Computed values

crystal & space group & system & functional & remark & volume per atom [Å^3/atom] & observed \\
\hline
BrF3 & No. 36 & - & DFT (LDA) & doubtful: it relaxed to a cell whose proportions differ from the given one's by over 8% & 13.4 & volume 16.07 Å³/atom (diffraction) \\
AlSb & No. 216 & - & DFT (r2SCAN) & - & 29.6 & volume 28.86 Å³/atom (diffraction) \\
ZrSn3S8 & No. 166 & - & MACE-MPA-0 (machine-learned potential) & - & 24.2 & - \\
SnSi3 & No. 51 & - & DFT (PBE) & - & 23.7 & - \\
Mn4GaAlC2 & P-6m2 & - & SevenNet-0 (machine-learned potential) & - & 11.2 & - \\
CoP & No. 225 & - & DFT (LDA) & - & 11.7 & CoP (Pnma): volume 11.66 Å³/atom (diffraction) \\
WMo & Cmmm & -1% biaxial strain in the (010) plane & PET-OMat-S (machine-learned potential) & - & 15.8 & - \\
TeSe & P4/mmm & -2.25% uniaxial strain along [110] & PET-OMAD-S (machine-learned potential) & - & 26.0 & - \\